MgZnSSe (P3m1), +1.6% uniaxial strain along [0001] | vdW-DF-C09 | atomic volume 23 Å³ per atom
cubic palladium diselenide | rVV10 | atomic volume 21 Å³ per atom [measured: PdSe2 (Pbca): volume = 21.20 Å³/atom (diffraction)]
NbWO4 (I-4m2) | PET-MAD-S 1.6 (machine-learned potential) | atomic volume 11 Å³ per atom
ReMoS3Se (Pmm2, orthorhombic) | PBE+D3(BJ) | atomic volume 18 Å³ per atom
InSn2N (P63/mmc) | DFT (PBE) | atomic volume 21 Å³ per atom
NiCrF4 (Cmmm, orthorhombic) | PET-OMat-S (machine-learned potential) (remark: not the ground state) | atomic volume 12 Å³ per atom
columbite titanium dioxide, -1% uniaxial strain parallel to [001] | DFT (LDA) | atomic volume 10 Å³ per atom [measured: unstrained TiO2 (P42/mnm): volume = 10.39 Å³/atom (300 K, diffraction)]
Na3SbSeS3 (R3m) | MACE-MPA-0 (machine-learned potential) | atomic volume 25 Å³ per atom
ZrTiS4 (P-3m1), +2.4% biaxial strain in the (0001) plane | MACE-MPA-0+D3(BJ) (machine-learned potential) | atomic volume 21 Å³ per atom
GaScO3 (R3c) | DFT (PBEsol) | atomic volume 11 Å³ per atom
Cu2Co3 (Immm, orthorhombic) | MACE-MPA-0 (machine-learned potential) | atomic volume 11 Å³ per atom
AlPt (P-6m2, hexagonal) | DFT (PBEsol) | atomic volume 15 Å³ per atom
Ti3HfSi2Ge2 (Pm, monoclinic) | PET-OMAD-S (machine-learned potential) | atomic volume 16 Å³ per atom
Al8P7As (Pmm2, orthorhombic) | DFT (PBEsol) | atomic volume 21 Å³ per atom
rutile tin dioxide (P42/mnm, tetragonal), biaxially strained by -1.2% in the (110) plane | rigid-ion Morse (force field) | atomic volume 12 Å³ per atom [measured: unstrained SnO2 (P42/mnm): volume = 11.92 Å³/atom (diffraction)]
Al2PAs (Pm), -0.8% uniaxial strain along [010] | DFT (PBE) | atomic volume 22 Å³ per atom